DFT results

r²SCAN+D3(BJ)-ATM predicts that BaCdOS in P6$_3$mc, hexagonal has a formation energy per atom of -1.9 eV atom⁻¹.

r²SCAN gives V$_3$W$_5$ in Im-3m, cubic (under biaxial strain of -1.5% in the (110) plane) a lowest optical phonon frequency at Γ (imaginary shown as negative) of 150.6 cm⁻¹.

PBEsol gives GaAl$_7$N$_8$ in Cmmm, orthorhombic (under biaxial strain of -1% in the (001) plane) (remark: without LO-TO splitting) a top zone-centre optical mode of 784 cm⁻¹.

r²SCAN+D4 predicts that RbKNa$_2$MgZn$_3$P$_4$ in Cm, monoclinic (remark: doubtful) has an average ε$_∞$ of 7.013 and a n$_∞$ (orientational average) of 2.648.

rev-vdW-DF2 predicts that Ga$_2$Te$_3$ in P2$_1$/m, monoclinic (remark: doubtful: it includes the strain energy of another functional's geometry) has a formation energy per atom of -0.2 eV atom⁻¹. Measurements on Ga2Te3 (α, F-43m) find a formation enthalpy of -239 kJ/mol.

PET-OMAD-S (machine-learned potential) predicts that CdO in Fm-3m, cubic (under biaxial strain of -2.25% in the (110) plane, other dimensions fixed) (remark: without LO-TO splitting) has a top zone-centre optical mode of 322 cm⁻¹. Measurements on unstrained CdO (rocksalt, Fm-3m) find a highest zone-centre phonon of 262 cm⁻¹ (infrared measurements).

PBEsol predicts that tetragonal perovskite KNbO$_3$ (+1% uniaxial deformation along [001]) (remark: without LO-TO splitting) has a top zone-centre optical mode of 604 cm⁻¹. When unstrained KNbO3 (orthorhombic perovskite, Amm2) is measured, the highest zone-centre phonon is 601 cm⁻¹ (ceramic, Raman).

r²SCAN predicts that B$_5$N$_2$P$_2$Sb in R3m, rhombohedral has a formation energy per atom of 0.2 eV atom⁻¹.